r2SCAN+rVV10 run on ZnBaS₂ (space group Pnma, orthorhombic) finished: CBM effective mass = 0.46 mₑ
r2SCAN+U run on PuIn₂Cs₃Br₉ (space group C2/m, monoclinic) finished: N(EF) = 0.19 per eV per atom
r2SCAN run on InRh₂Ca (space group Fm3̄m, cubic) finished: mean atoms-in-molecules (AIM) charge on Ca = 1.27 e, mean atoms-in-molecules (AIM) charge on Rh = -0.84 e, mean atoms-in-molecules (AIM) charge on In = 0.41 e
r2SCAN run on Ni₄TiHf₂Ge₄ (space group Immm, orthorhombic) finished: elastic constant C11 = 304 GPa, elastic constant C12 = 120 GPa, elastic constant C13 = 99.8 GPa, elastic constant C22 = 264 GPa, elastic constant C23 = 101 GPa, elastic constant C33 = 330 GPa
r2SCAN shifted to the HSE06 gap run on Bi₂BaF₈ (space group C2/m, monoclinic) finished: refractive index n for 589 nm light polarised at 43° to the c axis = 1.75, real part of the refractive index at 589 nm with the electric field 32° off the a axis = 1.77, nb(589 nm) = 1.77
r2SCAN run on Ru₂FeScC (space group P4/mmm, tetragonal) finished: resistivity × MFP, worst axis = 31.8 ×10⁻¹⁶ Ω m²
r2SCAN run on Sc6RhZn5 (space group Cmmm) finished: compression modulus = 90 GPa
r2SCAN run on Au₂PtY (space group I4/mmm, tetragonal) finished: reflectivity (450 nm) = 48 %, reflectivity (550 nm) = 50 %, reflectivity (633 nm) = 54 %, reflectivity (650 nm) = 54 %
r2SCAN run on AuPd₆Zr (space group P4/mmm, tetragonal) finished: minimum Pd–Pd interatomic distance = 2.79 angstrom, distance between the nearest palladium and gold atoms = 2.81 angstrom, distance between the nearest zirconium and palladium atoms = 2.81 angstrom
r2SCAN run on Ti₂Y₂KO₅S₂ (space group P4/mmm, tetragonal) finished: N(EF) = 0.21 per eV per atom
r2SCAN run on Ti2MoAl (space group Fm-3m) finished: optical dielectric constant (real part, 633 nm) = 1.7, Im(ε) at 633 nm = 23
r2SCAN+U run on VSr₂O₄ (space group Pna2₁, orthorhombic) finished: linear pressure coefficient of Eg = 0.9 meV/GPa, calculated change in band gap per unit volumetric strain = -0.07 eV, calculated dE_g^dir/d ln V = -0.10 eV, d ln M/d ln V = 0.04, modulus of hydrostatic compression = 75.0 GPa [lab value: VSr2O4 (I4/mmm): bulk modulus = 135 GPa (powder, Vinet fit)]